We ran r²SCAN on Y4FeGa in P-1 and found that its mean atoms-in-molecules (AIM) basin volume for Y is 22.1 Å^3, its mean atoms-in-molecules (AIM) basin volume for Fe is 29.5 Å^3 and its mean atoms-in-molecules (AIM) basin volume for Ga is 39.9 Å^3.
When TiHf₃N in #221 is calculated with r²SCAN, the volume per atom is 18 Å³ per atom.
We ran r²SCAN+rVV10 shifted to the HSE06 gap on BiEuCs in #129 and found that its theoretical excess of the optical onset over the energy gap is 0.16 eV, its direct absorption onset at α = 10 μm⁻¹ is 1.67 eV, its optical absorption coefficient for vertical transitions at a wavelength of 589 nm is 5.5 per μm and its maximum theoretical PV efficiency for a 0.5-micrometer-thick absorber (direct absorption only) is 28.0 %.
We ran r²SCAN+rVV10 on Sn₂H₃CPO₃Cl₂ in #2 and found that its volume per atom is 16 Å³ per atom. When it is measured, the volume is 16.33 Å³/atom (293 K, diffraction).